Calculated properties

* MgAl₂SiO₆ in R3, No. 146: r2SCAN bulk modulus 244 GPa
* HfGeO₄ in I4₁/a, No. 88: r2SCAN+rVV10 bulk modulus 244 GPa; vs lab value: bulk modulus = 242 GPa (high-pressure angle-dispersive powder X-ray diffraction)
* LiMgGa10O16 in C2221: r2SCAN bulk modulus 192 GPa
* MgHf₂CoNi₂Sb₃ in Cm, No. 8: r2SCAN bulk modulus 126 GPa
* BaSiO₃ in C2/c, No. 15: r2SCAN bulk modulus 69 GPa
* NaScIrH₆ in F-43m, No. 216: r2SCAN bulk modulus 67 GPa
* ScBr₃ in R-3c, No. 167: PBEsol bulk modulus 23 GPa
* Rb₁₂Th₆Se₁₉ in P1, No. 1: r2SCAN+rVV10 bulk modulus 30 GPa